## Fe3Ni5Zn2 (P4/mmm), +0.75% biaxial strain in the (001) plane
PET-OMat-S (machine-learned potential) results
volume: 11.6 Å³ per atom

## ordered Ba0.5Sr0.5NbO3 (Fm-3m, cubic)
DFT-PBEsol results
volume: 13.3 Å³ per atom

## platinum (Pt)
GFN1-xTB (tight binding) results
volume: 17.3 Å³ per atom
observed: volume = 15.09 Å³/atom (diffraction)

## LaIr3Ge2 (P6/mmm, hexagonal)
optB86b-vdW results
volume: 17.8 Å³ per atom

## ordered WS0.5SeTe0.5 (P3m1, trigonal), ordered P3m1 structure with 10% unlike-atom pairs
r2SCAN+D3(BJ) results
volume: 21.0 Å³ per atom

## ordered Ga0.5Al0.5P0.5As0.5 (R3m, rhombohedral), under biaxial strain of -0.5% in the (11-20) plane
PET-OMAD-S (machine-learned potential) results
volume: 21.4 Å³ per atom

## Ag3Au3Sn2 (R3m)
PW91 results
volume: 20.0 Å³ per atom

## W2Mo3 (C2/m)
EAM (force field) results
volume: 15.8 Å³ per atom

## AgInPCl (P-6m2), at 6 GPa
DFT-PBE results
volume: 23.6 Å³ per atom

## Zr2Si3C3Sn2 (P3m1, trigonal), P = 2 GPa
DFT-r2SCAN results
volume: 16.3 Å³ per atom

## CsScCoF6 (Imma, orthorhombic)
PBE+U results
volume: 17.5 Å³ per atom

## Gd2CuS4 (I4/mmm)
DFT-PBEsol results
volume: 19.7 Å³ per atom

## K3RbSeTe4 (Ima2, orthorhombic)
MACE-MPA-0 (machine-learned potential) results
volume: 45.4 Å³ per atom

## AgCuO4 (Amm2)
PET-MAD-S 1.6 (machine-learned potential) results
volume: 10.6 Å³ per atom

## VTiCN (R3m, rhombohedral), uniaxially strained by -1.5% along [0001]
PET-OMAD-S (machine-learned potential) results
volume: 9.0 Å³ per atom

## ScGaAlN3 (Imm2)
SevenNet-l3i5 (machine-learned potential) results
volume: 10.0 Å³ per atom

## RuNi3Si4 (R3, rhombohedral)
DFT-PBEsol results
volume: 11.6 Å³ per atom

## Mg3SeTe2 (Imm2, orthorhombic)
MACE-MPA-0 (machine-learned potential) results
volume: 31.6 Å³ per atom

## InGaPAs (Pmm2), -0.5% biaxial strain in the (100) plane
PET-MAD-S 1.6+D3(BJ) (machine-learned potential) results
volume: 23.7 Å³ per atom

## Y2Sc2AlN5 (R3m)
DFT-PBEsol results
volume: 11.8 Å³ per atom

## Cd3S2Se (I-4m2, tetragonal)
PBE+D3(BJ) results
volume: 26.5 Å³ per atom

## cubic lanthanum aluminium oxide
MACE-MPA-0+D3(BJ) (machine-learned potential) results
volume: 10.9 Å³ per atom
observed: volume = 11.11 Å³/atom (diffraction)

## Co2CuAl5 (Pm, monoclinic)
rSCAN results
volume: 12.9 Å³ per atom

## rock-salt tin monoarsenide (Fm-3m, cubic)
r2SCAN+rVV10 results
volume: 23.5 Å³ per atom

## ScHf2Nb (Pmm2, orthorhombic)
DFT-PBEsol results
volume: 20.8 Å³ per atom

## ZrMoN2 (P-3m1, trigonal), under biaxial strain of -1.5% in the (11-20) plane
DFT-PBEsol results
volume: 10.6 Å³ per atom

## Cr2O3 (R-3c), -2% biaxial strain in the (0001) plane
CHGNet 0.3.0 (machine-learned potential) results
volume: 10.1 Å³ per atom
observed: unstrained Cr2O3 (R-3c): volume = 9.64 Å³/atom (diffraction)

## ordered CdS0.6Se0.4 (R3m, rhombohedral), P = 2 GPa
DFT-PBEsol results
volume: 25.3 Å³ per atom

## CuAl (Pm-3m, cubic)
DFT-PBEsol results
volume: 12.9 Å³ per atom
observed: CuAl (C2/m): volume = 14.03 Å³/atom (diffraction)

## Cu3Au-type AuAg3
DFT-PBEsol results
volume: 16.7 Å³ per atom

## GeSn2N4 (P21/m, monoclinic)
DFT-PBEsol results
volume: 15.7 Å³ per atom

## karrooite (MgTi2O5) (Cmcm), -2% biaxial strain in the (100) plane
rigid-ion Morse (force field) results
volume: 11.4 Å³ per atom
observed: unstrained MgTi2O5 (Cmcm): volume = 11.37 Å³/atom (diffraction)